r2SCAN meta-GGA predicts that ScZr₃Co₂ (space group No. 67) has a formation energy of -0.15 eV/atom.
r²SCAN+rVV10 gives the (20-21) surface of TiMnAs (space group P-62m) a surface energy γ of 1.74 J/m^2.
r2SCAN meta-GGA predicts that Zr₅N₄ (space group No. 164) has a cell volume per atom of 13.5 Å³/atom.
r2SCAN meta-GGA gives Ca24CrRu5O36 (space group P-3) (remark: the magnetic order is undecided) a largest atomic magnetic moment of 2.32 Bohr magnetons, a saturation magnetic polarisation J_s of 0.06 T, a magnitude of the spin polarization at the Fermi level of 96 % and an energy of the lowest non-ferromagnetic order relative to the ferromagnetic state of -12 meV per magnetic atom.
r2SCAN meta-GGA predicts that the Ta₂NbC₂ (131) surface (space group No. 15) has a surface energy γ of 2.26 J/m^2.
r2SCAN meta-GGA gives Sc₃ReO (space group No. 221) a calculated band gap E_g of 0.00 eV.
r2SCAN meta-GGA gives the Sr₃HoRhO₆ (112̄0) surface (space group No. 167) (remark: 4f levels left out) an ionisation energy of 2.83 eV.
r²SCAN, against HSE06's band edges gives interstitial H in K3AuSn4 (space group Pmmn) a donor transition level below the conduction band minimum of 0.17 eV, a deepest defect transition level, from the nearer of the VBM and CBM of 0.17 eV, an acceptor CTL w.r.t. VBM of 0.62 eV and a formation energy of H_i⁺ at the VBM of 0.86 eV.
r2SCAN meta-GGA gives Li₈Au (space group No. 139) a G-modulus of 8 GPa and a modulus of elasticity in tension of 21 GPa.
r2SCAN meta-GGA predicts that Mn₆AlSi (space group No. 12) (remark: the magnetic order is undecided) has a largest atomic magnetic moment of 3.32 Bohr magnetons, a saturation magnetic polarisation J_s of 0.00 T and a magnitude of the spin polarization at the Fermi level of 0.00 %.
r2SCAN meta-GGA predicts that Hf2Ti3Ge3 (space group P63/mcm) has a formation energy of -0.62 eV/atom.
DFT (PBEsol) gives CaPd₂As (space group No. 62) a theoretical density of 7.55 g/cc, an energy above the convex hull of competing phases of -13 meV atom⁻¹ and a DOS(E_F) of 0.42 per eV per atom.
Measurements on VO2 (C2/m) find a density of 4.05 g/cm³ (VO2(B)). HSE06 hybrid DFT gives B-phase VO₂ a calculated E_g^dir of 1.76 eV and a theoretical density of 4.07 g/cc.
r²SCAN+rVV10 gives Ga2TeS2 (space group I41md) a cell volume per atom of 25.4 Å³/atom.
r2SCAN meta-GGA gives the CaCo₂Si₃ (100) surface (space group No. 63) a NH₃ adsorption energy ΔE_ads in the molecular state from r2SCAN of -0.82 eV.
r2SCAN meta-GGA predicts that Th₂Mn₁₂P₇ (space group No. 174) has a formation energy of -0.72 eV/atom.
r2SCAN meta-GGA predicts that the stannite-type Cu₂ZnGeTe₄ (111) surface has a surface energy γ of 0.41 J/m^2.
r2SCAN meta-GGA predicts that La₂IrCu₃ (space group No. 166) has a cell volume per atom of 18.2 Å³/atom.
HSE06 hybrid DFT predicts that calcite-type InBO₃ (space group No. 167) (remark: without LO-TO splitting) has a highest optical phonon frequency at Γ of 1259 cm-1.
Experiment gives KAgO (I4/mmm) a volume of 22.40 Å³/atom (diffraction). r²SCAN+U predicts that KAgO (space group No. 139) has a cell volume per atom of 22.0 Å³/atom.
HSE06 hybrid DFT gives CuHg₂GaS₄ (space group No. 8) a formation energy of -0.43 eV/atom.
r2SCAN meta-GGA predicts that Mg₇In₅ (space group No. 12) has an incompressibility of 44 GPa.
r2SCAN meta-GGA predicts that Sc₅Si₄ (space group No. 64) has a G-modulus of 35 GPa and a modulus of elasticity in tension of 94 GPa.
r2SCAN meta-GGA predicts that NiPtAl₂ (space group No. 123) has a mean formation energy of a set of vacancies of 0.71 eV.